Calculated properties

TaTiW2 [Pmmm, orthorhombic] by r²SCAN -> density of electronic states g(E) within roughly 0.2 eV on either side of the Fermi level 1.182 states/eV per atom, average electron speed at the Fermi level 4.614 10⁵ m/s
NbW2CN2 [P-6m2, hexagonal], +1.2% uniaxial deformation along [0001] by LDA -> density of electronic states g(E) within roughly 0.2 eV on either side of the Fermi level 0.297 states/eV per atom, strain energy 3.384 meV per atom, applied uniaxial stress (σ > 0 for tension) 9.027 GPa
BaAl4 [I4/mmm, tetragonal], ε_biax = +4.5% in the (001) plane by GGA-PBEsol -> density of electronic states g(E) within roughly 0.2 eV on either side of the Fermi level 0.351 states/eV per atom, strain energy 22.77 meV per atom, mean in-plane stress σ_∥ (positive = tensile) 3.089 GPa
TaOS [Pmn21, orthorhombic], at 6 GPa by LAK -> density of electronic states g(E) within roughly 0.2 eV on either side of the Fermi level 0.445 states/eV per atom
CaEuAl8 [Cmmm, orthorhombic] by GGA-PBE -> density of electronic states g(E) within roughly 0.2 eV on either side of the Fermi level 0.347 states/eV per atom, spin polarization near E_F 17.00 %, maximum spin magnetic moment on a single atom 6.543 μB
NbCo2Cu [P3m1, trigonal] by GGA-PBEsol -> density of electronic states g(E) within roughly 0.2 eV on either side of the Fermi level 0.919 states/eV per atom, average electron speed at the Fermi level 3.070 10⁵ m/s, spin polarization near E_F -48.50 %, maximum spin magnetic moment on a single atom 1.642 μB
Mg5In [P-62m, hexagonal] by LDA (remark: doubtful) -> density of electronic states g(E) within roughly 0.2 eV on either side of the Fermi level 0.415 states/eV per atom
MoGa2B2 [Imm2, orthorhombic], with the lattice vectors of MoAl2B2 by GGA-PBEsol (remark: doubtful) -> density of electronic states g(E) within roughly 0.2 eV on either side of the Fermi level 0.052 states/eV per atom
FePt [R-3m, rhombohedral] by GGA-PBEsol -> density of electronic states g(E) within roughly 0.2 eV on either side of the Fermi level 0.746 states/eV per atom, average electron speed at the Fermi level 4.525 10⁵ m/s, spin polarization near E_F -50.51 %, maximum spin magnetic moment on a single atom 2.892 μB; vs measured: FePt (P4/mmm): ordered moment 2.8 μB (for Fe)
IrCo2 [P-3m1, trigonal] by r²SCAN (remark: not the ground state) -> density of electronic states g(E) within roughly 0.2 eV on either side of the Fermi level 1.011 states/eV per atom, average electron speed at the Fermi level 3.720 10⁵ m/s, spin polarization near E_F -57.70 %, maximum spin magnetic moment on a single atom 2.027 μB
IrCo3 [Pm-3m, cubic] by PW91 -> density of electronic states g(E) within roughly 0.2 eV on either side of the Fermi level 1.531 states/eV per atom, average electron speed at the Fermi level 2.931 10⁵ m/s, spin polarization near E_F -7.90 %, maximum spin magnetic moment on a single atom 1.225 μB
3R-NbS2 [R3m, rhombohedral], [0001], [11-20] shear strain component = +2.25% by revPBE -> density of electronic states g(E) within roughly 0.2 eV on either side of the Fermi level 0.861 states/eV per atom, average electron speed at the Fermi level 2.486 10⁵ m/s
Ni2Ga3 [P-3m1, trigonal] by GGA-PBEsol -> density of electronic states g(E) within roughly 0.2 eV on either side of the Fermi level 0.283 states/eV per atom
KErH2 [P-3m1], on the lattice of KLaH2 by r²SCAN -> density of electronic states g(E) within roughly 0.2 eV on either side of the Fermi level 0.679 states/eV per atom, average electron speed at the Fermi level 1.370 10⁵ m/s, spin polarization near E_F -75.66 %, maximum spin magnetic moment on a single atom 2.848 μB
Ru7Rh [Amm2, orthorhombic] by GGA-PBEsol -> density of electronic states g(E) within roughly 0.2 eV on either side of the Fermi level 0.829 states/eV per atom
Zr3Mn3Sn2 [P-6m2, hexagonal] by AM05 -> density of electronic states g(E) within roughly 0.2 eV on either side of the Fermi level 0.978 states/eV per atom, spin polarization near E_F -15.10 %, maximum spin magnetic moment on a single atom 3.135 μB
AuNiO2 [P-4m2, tetragonal] by GGA-PBEsol -> density of electronic states g(E) within roughly 0.2 eV on either side of the Fermi level 0.652 states/eV per atom
AgIn4 [C2/m] by WC -> density of electronic states g(E) within roughly 0.2 eV on either side of the Fermi level 0.395 states/eV per atom
Hf2V [P-6m2, hexagonal] by PW91 -> density of electronic states g(E) within roughly 0.2 eV on either side of the Fermi level 1.051 states/eV per atom, average electron speed at the Fermi level 2.654 10⁵ m/s
MnRu2Ge [Fm-3m] by PW91 (remark: not the ground state) -> density of electronic states g(E) within roughly 0.2 eV on either side of the Fermi level 0.615 states/eV per atom, average electron speed at the Fermi level 2.980 10⁵ m/s, spin polarization near E_F 93.60 %, maximum spin magnetic moment on a single atom 2.861 μB; vs measured: ordered moment 3.8 μB (for Mn, neutron diffraction)
Nb2CSi [Pmmn, orthorhombic], at 12 GPa by GGA-PBE -> density of electronic states g(E) within roughly 0.2 eV on either side of the Fermi level 0.570 states/eV per atom
SrNi2Ge2 [I4/mmm, tetragonal], at 9 GPa by GGA-PBEsol -> density of electronic states g(E) within roughly 0.2 eV on either side of the Fermi level 0.656 states/eV per atom
L12 AuCu3 [Pm-3m] by MS2 -> density of electronic states g(E) within roughly 0.2 eV on either side of the Fermi level 0.249 states/eV per atom, average electron speed at the Fermi level 8.645 10⁵ m/s
ScFePd [Imma, orthorhombic] by revPBE -> density of electronic states g(E) within roughly 0.2 eV on either side of the Fermi level 0.887 states/eV per atom, spin polarization near E_F -42.12 %, maximum spin magnetic moment on a single atom 2.493 μB